{"compound": "NbMo3", "space_group": "Cmmm", "method": "DFT (LDA)", "atomic volume [A^3/atom]": 15}
{"compound": "rhombohedral TiSnPb2O6", "space_group": "#160", "method": "DFT-r2SCAN", "calculated E_g^dir [eV]": 3.136}
{"compound": "Cs2ZrI6", "space_group": "Fm-3m", "system": "+1.6% biaxial strain in the (001) plane", "method": "DFT-PBEsol", "mass density [g/cm³]": 4.785, "mean nearest-neighbour (NN) spacing [angstrom]": 3.119, "shortest I–neighbor distance in the first coordination shell [angstrom]": 2.838, "longest I–neighbour distance in the first coordination sphere [angstrom]": 2.854, "relative change in the (001) interplanar spacing [%]": -1.710}
{"compound": "tetragonal InCd2SbO2", "space_group": "#139", "system": "P = 7.5 GPa", "method": "DFT-PBEsol", "density of states N(E) averaged over approximately E_F ± 0.2 eV [states/eV per atom]": 0.106}
{"compound": "monoclinic Al5CuNi2Ru2", "space_group": "#10", "method": "DFT-PBEsol", "shortest Al–neighbor distance in the first coordination shell [angstrom]": 2.473, "longest Al–neighbour distance in the first coordination sphere [angstrom]": 3.098}
{"compound": "CuAu-type GaInP2", "system": "under biaxial strain of -2% in the (001) plane", "method": "DFT-PBE", "remark": "doubtful", "mean clamped-ion dielectric constant": 11.33}
{"compound": "orthorhombic MoW2Si6", "space_group": "#21", "system": "under biaxial strain of +0.8% in the (100) plane", "method": "DFT-r2SCAN", "lattice parameter a [angstrom]": 4.565, "lattice constant b [angstrom]": 8.004, "cell parameter along the c axis [angstrom]": 6.652, "mass density [g/cm³]": 8.637, "mean nearest-neighbour (NN) spacing [angstrom]": 2.573, "shortest Mo–neighbor distance in the first coordination shell [angstrom]": 2.583}
{"compound": "Ga2O2Se", "space_group": "I4/mmm", "method": "SevenNet-0 (machine-learned potential)", "ΔH_f [eV per atom]": -1.1}
{"compound": "rhombohedral HgCTe2", "space_group": "#160", "method": "rev-vdW-DF2", "density of states N(E) averaged over approximately E_F ± 0.2 eV [states/eV per atom]": 0.518, "⟨v_F⟩ [10⁵ m/s]": 4.488}
{"compound": "α-GeTe", "system": "under biaxial strain of +1.5% in the (0001) plane", "method": "PET-OMAD-S (machine-learned potential)", "remark": "without LO-TO splitting", "highest-frequency Γ mode without LO–TO splitting [cm^-1]": 97, "measured": "unstrained GeTe (rhombohedral ferroelectric, R3m): highest zone-centre phonon = 127 cm⁻¹ (Raman scattering)"}
{"compound": "Ce2Sb", "space_group": "I4/mmm", "method": "DFT-PBE", "mass density [g/cm³]": 7.574, "mean nearest-neighbour (NN) spacing [angstrom]": 3.209, "lattice parameter a [angstrom]": 4.469, "cell parameter along the c axis [angstrom]": 17.65, "mean radius of the first coordination shell around the cerium site [angstrom]": 3.235, "measured": "a = 4.538, c = 17.861 Å (293 K, diffraction)"}
{"compound": "trigonal AlIn5N6", "space_group": "#156", "method": "PBEsol+D3(BJ)", "remark": "doubtful: the gap is so narrow that the bands may be crossed or inverted", "calculated E_g^dir [eV]": 0.112}
{"compound": "trigonal InLiTe2", "space_group": "#156", "system": "under biaxial strain of +0.75% in the (0001) plane", "method": "B3LYP", "calculated E_g [eV]": 1.0, "measured": "unstrained InLiTe2 (chalcopyrite, I-42d): band gap = 1.46 eV"}
{"compound": "hexagonal SiP2O7", "space_group": "#176", "method": "PBEsol+D3", "harmonic average of the effective mass of holes over crystal directions [m₀]": 1.854}
{"compound": "Pt3Zn3SnSb", "space_group": "Pmm2", "system": "+0.75% biaxial strain in the (100) plane", "method": "DFT-PBE", "density of states N(E) averaged over approximately E_F ± 0.2 eV [states/eV per atom]": 0.294, "E(ε) − E(0) [meV/atom]": 0.690, "mean biaxial stress (tension positive) [GPa]": 0.833}
{"compound": "hexagonal ZrLu2Ba", "space_group": "#187", "method": "DFT-PBEsol", "density of states N(E) averaged over approximately E_F ± 0.2 eV [states/eV per atom]": 1.190, "⟨v_F⟩ [10⁵ m/s]": 2.563}
{"compound": "orthorhombic In2PAs", "space_group": "#43", "method": "GFN1-xTB (tight binding)", "atomic volume [A^3/atom]": 27}
{"compound": "wurtzite AlN", "space_group": "#186", "system": "P = 10 GPa", "method": "DFT-PBE", "minimum optical phonon frequency ω_min at the Γ point (imaginary modes negative) [cm^-1]": 236.8, "mean clamped-ion dielectric constant": 4.453, "directionally averaged long-wavelength refractive index": 2.110, "optical anisotropy Δn (n_e − n_o)": 0.052, "measured": "AlN (P63mc) at ambient pressure: electronic permittivity = 4.6, refractive index = 2.2"}
{"compound": "orthorhombic GeSnO4", "space_group": "#65", "method": "WC", "minimum optical phonon frequency ω_min at the Γ point (imaginary modes negative) [cm^-1]": 44.08}
{"compound": "tetragonal NbInBa2O6", "space_group": "#123", "system": "P = 6 GPa", "method": "DFT-r2SCAN", "calculated E_g [eV]": 0.3}
{"compound": "trigonal SiGe", "space_group": "#164", "method": "DFT (LDA)", "compression modulus [GPa]": 82}
{"compound": "tetragonal TiZrN2", "space_group": "#123", "method": "DFT-PBE", "atomic volume [A^3/atom]": 11}
{"compound": "monoclinic Mo4S3Se5", "space_group": "#6", "system": "+0.5% [100] uniaxial strain", "method": "PBE+D3(BJ)", "remark": "doubtful", "conduction-band effective mass [m₀]": 0.57}
{"compound": "cubic K2TeBr6", "space_group": "#225", "system": "P = 2 GPa", "method": "MACE-MPA-0 (machine-learned potential)", "atomic volume [A^3/atom]": 33, "measured": "K2TeBr6 (P21/c) at ambient pressure: volume = 33.61 Å³/atom (diffraction)"}